Calculated properties

Task: estimate the hybrid DFT (HSE06) result for SrNbNO2 (I4cm) (+1% uniaxial strain along [110]) (remark: without LO-TO splitting).
Answer: highest phonon wavenumber at q = 0 (without LO–TO splitting) 962 1/cm

Task: estimate the HSEsol result for hcp Ag (P63/mmc) (-1% biaxial strain in the (11-20) plane) (remark: without LO-TO splitting).
Answer: highest phonon wavenumber at q = 0 (without LO–TO splitting) 185 1/cm

Q: What does DFT (r2SCAN) give for Cd$_5$HgZn$_2$S$_8$ (P3m1) (remark: without LO-TO splitting)?
A: The highest phonon wavenumber at q = 0 (without LO–TO splitting) is 330 1/cm.

Task: estimate the PET-OMAD-S (machine-learned potential) result for PbSi$_2$Ge$_3$ (P3m1) (remark: without LO-TO splitting).
Answer: highest phonon wavenumber at q = 0 (without LO–TO splitting) 368 1/cm

Q: What does DFT (r2SCAN) give for MnRhF$_6$ (R$\bar{3}$) (remark: not the ground state; without LO-TO splitting)?
A: The highest phonon wavenumber at q = 0 (without LO–TO splitting) is 511 1/cm.

Q: What does hybrid DFT (HSE06) give for LaPtGe$_3$ (I4mm) (+3% [001] uniaxial strain) (remark: without LO-TO splitting)?
A: The highest phonon wavenumber at q = 0 (without LO–TO splitting) is 235 1/cm.

Task: estimate the DFT (r2SCAN) result for CaZnOS (P6$_3$mc) (remark: without LO-TO splitting).
Answer: highest phonon wavenumber at q = 0 (without LO–TO splitting) 621 1/cm

Task: estimate the vdW-DF2 result for Cs$_3$SO$_4$H (P$\bar{4}$3m) (with the lattice vectors of Cs$_3$SO$_4$F) (remark: without LO-TO splitting).
Answer: highest phonon wavenumber at q = 0 (without LO–TO splitting) 931 1/cm

Q: What does PET-OMat-S (machine-learned potential) give for ScZrRuFe (F$\bar{4}$3m) (-2.25% (001) biaxial strain, out-of-plane dimension fixed) (remark: without LO-TO splitting)?
A: The highest phonon wavenumber at q = 0 (without LO–TO splitting) is 277 1/cm.

Task: estimate the DFT (PBEsol) result for MgHg$_2$ZnTe$_4$ (Pmm2) (remark: without LO-TO splitting).
Answer: highest phonon wavenumber at q = 0 (without LO–TO splitting) 248 1/cm

Task: estimate the DFT (r2SCAN) result for ZnHg3SeTe3 (R3m) (remark: without LO-TO splitting).
Answer: highest phonon wavenumber at q = 0 (without LO–TO splitting) 190 1/cm

Task: estimate the DFT (r2SCAN) result for ZrN (P$\bar{6}$2m) ((0001) in-plane biaxial strain of +2.4%) (remark: without LO-TO splitting).
Answer: highest phonon wavenumber at q = 0 (without LO–TO splitting) 633 1/cm

Task: estimate the PET-MAD-S 1.6 (machine-learned potential) result for Sr2SnPbSi (Pm) (remark: without LO-TO splitting).
Answer: highest phonon wavenumber at q = 0 (without LO–TO splitting) 284 1/cm

Task: estimate the hybrid DFT (HSE06) result for TiZn$_2$ (P$\bar{6}$2m) (remark: without LO-TO splitting).
Answer: highest phonon wavenumber at q = 0 (without LO–TO splitting) 265 1/cm

Q: What does DFT (r2SCAN) give for SnSi$_2$ (C2/m) (remark: without LO-TO splitting)?
A: The highest phonon wavenumber at q = 0 (without LO–TO splitting) is 497 1/cm.

Q: What does r²SCAN+D3(BJ) give for Ti3S2Se4 (P3m1) (+0.5% biaxial strain in the (0001) plane) (remark: without LO-TO splitting)?
A: The highest phonon wavenumber at q = 0 (without LO–TO splitting) is 361 1/cm.

Task: estimate the AM05 result for Li2O (Fm-3m) (+0.8% biaxial strain in the (110) plane) (remark: without LO-TO splitting).
Answer: highest phonon wavenumber at q = 0 (without LO–TO splitting) 524 1/cm
In the lab, unstrained Li2O (antifluorite, Fm-3m) shows a highest zone-centre phonon of 520 cm⁻¹ (powder, Raman spectroscopy).

Task: estimate the DFT (PBEsol) result for Cu$_3$Ir$_4$Ge$_2$ (P$\bar{3}$m1) (with the lattice vectors of Cu$_3$Co$_4$Ge$_2$) (remark: without LO-TO splitting).
Answer: highest phonon wavenumber at q = 0 (without LO–TO splitting) 333 1/cm

Task: estimate the DFT (r2SCAN) result for WRu3 (Cmmm) (on the lattice of WMo3) (remark: without LO-TO splitting).
Answer: highest phonon wavenumber at q = 0 (without LO–TO splitting) 152 1/cm

Q: What does AM05 give for B2 PdAl (Pm$\bar{3}$m) (remark: without LO-TO splitting)?
A: The highest phonon wavenumber at q = 0 (without LO–TO splitting) is 244 1/cm.

Q: What does DFT (PBEsol) give for Rb$_3$K$_3$OTe$_2$ (Fmm2) (remark: without LO-TO splitting)?
A: The highest phonon wavenumber at q = 0 (without LO–TO splitting) is 319 1/cm.

Q: What does DFT (r2SCAN) give for Au$_6$P$_3$Te$_2$Se (Cm) (remark: without LO-TO splitting)?
A: The highest phonon wavenumber at q = 0 (without LO–TO splitting) is 310 1/cm.

Q: What does PET-MAD-S 1.6+D3(BJ) (machine-learned potential) give for ZnTe (P4$_2$/mnm) (remark: without LO-TO splitting)?
A: The highest phonon wavenumber at q = 0 (without LO–TO splitting) is 204 1/cm.
When ZnTe (zinc blende, F-43m) is measured, the highest zone-centre phonon is 177 cm⁻¹ (single crystal, 300 K, off-resonance Raman).

Q: What does PET-OMAD-S (machine-learned potential) give for Ta$_2$W$_2$Mo (I4mm) (remark: without LO-TO splitting)?
A: The highest phonon wavenumber at q = 0 (without LO–TO splitting) is 236 1/cm.